DFT results

cubic RhCoVSi (F-43m, no. 216) was studied in r2SCAN, where its formation energy equals -0.52 eV atom⁻¹. Within r2SCAN, tetragonal ordered Mg0.25Zn0.75Te (I-42m, no. 121) is found to have a formation energy of -0.68 eV atom⁻¹. Within r2SCAN, rhombohedral Li2KSb (R-3m, no. 166) is found to have a formation energy of -0.69 eV atom⁻¹. triclinic (C3H3N3)2(I2) (P-1, no. 2) was studied in r2SCAN+D4, where its formation energy equals 0.19 eV atom⁻¹. orthorhombic rubidium lead fluoride (Pnma, no. 62) was studied in r2SCAN, where its formation energy equals -2.68 eV atom⁻¹. In the lab, MgGeO3 (phase not stated) shows a formation enthalpy of -1208.3 kJ/mol, or -2.5046 eV/atom (298 K). Within r2SCANh, ilmenite-type magnesium metagermanate is found to have a formation energy of -2.36 eV atom⁻¹. Within r2SCAN, rhombohedral ScNa2RbF6 (R3, no. 146) is found to have a formation energy of -3.52 eV atom⁻¹. Within r2SCAN+rVV10, monoclinic CaSnO4H2 (P21/c, no. 14) is found to have a formation energy of -2.01 eV atom⁻¹. tetragonal ordered Sn0.2Ge0.8Te (I4/m, no. 87) was studied in r2SCAN+rVV10, where its formation energy equals -0.06 eV atom⁻¹. Experimentally, KI (Fm-3m) has a formation enthalpy of -327.9 kJ/mol (298 K). Within r2SCAN+rVV10, rock-salt potassium iodide is found to have a formation energy of -1.69 eV atom⁻¹. As measured, GeS2 (P21/c) has a formation enthalpy of -125 kJ/mol (at 298 K, by fluorine bomb calorimetry). tetragonal germanium disulfide (P42/nmc, no. 137) was studied in PBE, where its formation energy equals -0.29 eV atom⁻¹. Within r2SCAN, orthorhombic OsKSbO6 (Imma, no. 74) is found to have a formation energy of -1.44 eV atom⁻¹. Within PBE, orthorhombic Li11Si2B3 (Cmmm, no. 65) is found to have a formation energy of -0.10 eV atom⁻¹. Within r2SCAN+D4, SeI3Cl (I-43m) is found to have a formation energy of -0.05 eV atom⁻¹. Ni2CuSn (Fm-3m) was studied in PBE, where its formation energy equals -0.12 eV atom⁻¹. monoclinic BAsO3 (Cc, no. 9) was studied in r2SCAN, where its formation energy equals -1.86 eV atom⁻¹.